DFT results

Task: estimate the DFT-PBE result for Ge2Hf2NiPt (space group P-4m2).
Answer: unit-cell edge length a 4.239 Å, c-axis lattice parameter 6.079 Å, mass per unit volume 11.49 g/cc, mean nearest-neighbour (NN) spacing 2.576 Å, smallest first-neighbour distance of platinum 2.645 Å and longest Pt–X distance (X = first-shell neighbor) 2.661 Å

Q: What does DFT-PBE give for As2MgRu (space group R3m)?
A: The unit-cell edge length a is 4.010 Å, the c-axis lattice parameter is 20.46 Å, the mass per unit volume is 4.810 g/cc and the mean nearest-neighbour (NN) spacing is 2.420 Å.

Q: What does DFT (LDA) give for SiTa (space group P6_3/mmc) (under 4.5 GPa pressure)?
A: The unit-cell edge length a is 4.287 Å, the c-axis lattice parameter is 4.885 Å, the mass per unit volume is 8.928 g/cc, the mean nearest-neighbour (NN) spacing is 2.443 Å, the smallest first-neighbour distance of silicon is 2.443 Å and the longest Si–X distance (X = first-shell neighbor) is 2.475 Å.

Q: What does DFT (r2SCAN) give for Cs4Ge3S3 (space group Fmm2) (under 1 GPa pressure)?
A: The unit-cell edge length a is 8.855 Å, the length of lattice vector b is 10.23 Å, the c-axis lattice parameter is 15.44 Å, the mass per unit volume is 4.017 g/cc, the mean nearest-neighbour (NN) spacing is 2.799 Å and the smallest first-neighbour distance of sulfur is 2.208 Å.

Task: estimate the DFT-PBEsol result for GeMoSi (space group I4mm) ((110) in-plane biaxial strain of -2.4%).
Answer: unit-cell edge length a 3.221 Å, c-axis lattice parameter 7.816 Å, mass per unit volume 8.057 g/cc, mean nearest-neighbour (NN) spacing 2.566 Å, smallest first-neighbour distance of silicon 2.566 Å and longest Si–X distance (X = first-shell neighbor) 2.676 Å

Q: What does DFT (r2SCAN) give for CHf3N2 (space group P2_1/m) ((001) in-plane biaxial strain of -1%)?
A: The unit-cell edge length a is 5.527 Å, the length of lattice vector b is 3.189 Å, the c-axis lattice parameter is 7.934 Å, the mass per unit volume is 13.67 g/cc, the mean nearest-neighbour (NN) spacing is 2.245 Å and the smallest first-neighbour distance of carbon is 2.232 Å.

Q: What does DFT-PBEsol give for B12LaPb (space group P4/mmm) ((001) in-plane biaxial strain of +1%)?
A: The unit-cell edge length a is 4.202 Å, the c-axis lattice parameter is 8.328 Å, the mass per unit volume is 5.374 g/cc, the mean nearest-neighbour (NN) spacing is 1.884 Å, the smallest first-neighbour distance of lanthanum is 3.065 Å and the longest La–X distance (X = first-shell neighbor) is 3.085 Å.

Q: What does DFT (r2SCAN) give for V2InC (space group P63/mmc) (+3% biaxial strain in the (0001) plane)?
A: The unit-cell edge length a is 3.099 Å, the c-axis lattice parameter is 13.19 Å, the mass per unit volume is 6.926 g/cc, the mean nearest-neighbour (NN) spacing is 2.264 Å, the smallest first-neighbour distance of indium is 2.916 Å and the longest In–X distance (X = first-shell neighbor) is 3.099 Å.

Task: estimate the DFT (LDA) result for ordered Sn0.5Ge0.5 (space group P6_3/mmc).
Answer: unit-cell edge length a 3.863 Å, c-axis lattice parameter 7.074 Å, mass per unit volume 6.949 g/cc and mean nearest-neighbour (NN) spacing 2.847 Å

Task: estimate the DFT-PBEsol result for PbSc2Zn (space group P4/mmm).
Answer: unit-cell edge length a 3.471 Å, c-axis lattice parameter 6.837 Å, mass per unit volume 7.306 g/cc and mean nearest-neighbour (NN) spacing 2.950 Å

Task: estimate the PBE+U result for EuNb3W3Sn5 (space group R-3m).
Answer: unit-cell edge length a 5.815 Å and c-axis lattice parameter 51.17 Å

Task: estimate the DFT-PBE result for Li2VAlO4 (space group P2/m).
Answer: unit-cell edge length a 5.089 Å, length of lattice vector b 2.843 Å, c-axis lattice parameter 5.135 Å, mass per unit volume 3.710 g/cc, mean nearest-neighbour (NN) spacing 1.995 Å and β (conventional cell) 110.2 degrees

Q: What does DFT-PBE give for CO2Ti2 (space group I-4m2)?
A: The unit-cell edge length a is 3.275 Å, the c-axis lattice parameter is 13.30 Å, the mass per unit volume is 3.253 g/cc, the mean nearest-neighbour (NN) spacing is 1.885 Å, the smallest first-neighbour distance of oxygen is 1.844 Å and the longest O–X distance (X = first-shell neighbor) is 1.844 Å.

Q: What does DFT-PBEsol give for PbSnSTe (space group R3m) (-1.2% biaxial strain in the (0001) plane)?
A: The unit-cell edge length a is 4.259 Å, the c-axis lattice parameter is 21.32 Å, the mass per unit volume is 7.225 g/cc, the mean nearest-neighbour (NN) spacing is 2.963 Å, the smallest first-neighbour distance of lead is 2.971 Å and the longest Pb–X distance (X = first-shell neighbor) is 3.181 Å.

Task: estimate the DFT-PBEsol result for ordered In0.4Ga0.4Al0.2N (space group Imm2).
Answer: unit-cell edge length a 3.283 Å, length of lattice vector b 16.46 Å, c-axis lattice parameter 4.688 Å, mass per unit volume 6.111 g/cc, mean nearest-neighbour (NN) spacing 1.968 Å and smallest first-neighbour distance of aluminum 1.895 Å

Task: estimate the DFT-PBEsol result for scandium orthoaluminate (space group R-3c) (under 2 GPa pressure).
Answer: unit-cell edge length a 5.111 Å, c-axis lattice parameter 12.37 Å, mass per unit volume 4.269 g/cc, mean nearest-neighbour (NN) spacing 1.906 Å and average nearest-neighbor distance at the 12-coordinate Sc site 2.573 Å
Experimentally, ScAlO3 (perovskite, Pnma) at ambient pressure has a density of 4.28 g/cm³.

Q: What does DFT-PBEsol give for Ag2As2Ba (space group I4/mmm)?
A: The unit-cell edge length a is 4.487 Å, the c-axis lattice parameter is 11.25 Å, the mass per unit volume is 7.374 g/cc, the mean nearest-neighbour (NN) spacing is 2.821 Å, the smallest first-neighbour distance of arsenic is 2.638 Å and the longest As–X distance (X = first-shell neighbor) is 2.695 Å.
Experimentally, it has a = 4.603, c = 10.867 Å (single crystal, 295 K, single-crystal and powder X-ray diffraction).

Q: What does DFT-PBEsol give for beta-moly disilicide (space group P6_222) (uniaxial strain ε = +2.4% along [1-100])?
A: The unit-cell edge length a is 4.656 Å, the c-axis lattice parameter is 6.530 Å, the mass per unit volume is 6.265 g/cc, the mean nearest-neighbour (NN) spacing is 2.544 Å, the smallest first-neighbour distance of molybdenum is 2.555 Å and the longest Mo–X distance (X = first-shell neighbor) is 2.731 Å.
When unstrained MoSi2 (C40, hexagonal, P6222) is measured, the density is 6.29 g/cm³ (X-ray). When unstrained MoSi2 (hexagonal C40, P6222) is measured, a = 4.642, c = 6.529 Å (metastable phase).

Q: What does rev-vdW-DF2 give for cobaltous bromide (space group P-3m1)?
A: The unit-cell edge length a is 3.679 Å, the c-axis lattice parameter is 6.053 Å, the mass per unit volume is 5.120 g/cc and the mean nearest-neighbour (NN) spacing is 2.564 Å.
Experimentally, it has a = 3.728 Å (CdI2 type) and a density of 4.909 g/cm³ (hexagonal, 298 K).

Q: What does DFT-PBEsol give for Al2Ni3Ti3 (space group Pm) (uniaxial strain ε = +1% along [001])?
A: The unit-cell edge length a is 5.048 Å, the length of lattice vector b is 4.156 Å, the c-axis lattice parameter is 5.354 Å, the mass per unit volume is 5.814 g/cc, the mean nearest-neighbour (NN) spacing is 2.495 Å and the smallest first-neighbour distance of titanium is 2.476 Å.

Task: estimate the rVV10 result for Ge2InGaTe5 (space group P3m1).
Answer: unit-cell edge length a 4.270 Å, c-axis lattice parameter 16.93 Å, mass per unit volume 6.011 g/cc, mean nearest-neighbour (NN) spacing 2.924 Å, smallest first-neighbour distance of indium 2.934 Å and longest In–X distance (X = first-shell neighbor) 3.173 Å

Q: What does r2SCAN+rVV10 give for BaI2PY (space group P-6m2) (under 6 GPa pressure)?
A: The unit-cell edge length a is 4.384 Å, the c-axis lattice parameter is 11.10 Å, the mass per unit volume is 4.595 g/cc, the mean nearest-neighbour (NN) spacing is 3.000 Å and the average nearest-neighbor distance at the 6-coordinate Ba site is 3.313 Å.

Task: estimate the DFT-PBE result for ordered Zr0.25Ti0.75Si (space group Cc) ((001) in-plane biaxial strain of +1.5%).
Answer: unit-cell edge length a 7.483 Å, length of lattice vector b 13.55 Å, c-axis lattice parameter 6.292 Å, mass per unit volume 4.496 g/cc, mean nearest-neighbour (NN) spacing 2.516 Å and smallest first-neighbour distance of titanium 2.595 Å

Q: What does DFT (LDA) give for Cl6KTeTl (space group P4_2/mmc) (under 3 GPa pressure)?
A: The unit-cell edge length a is 6.707 Å, the c-axis lattice parameter is 9.483 Å, the mass per unit volume is 4.545 g/cc and the mean nearest-neighbour (NN) spacing is 2.682 Å.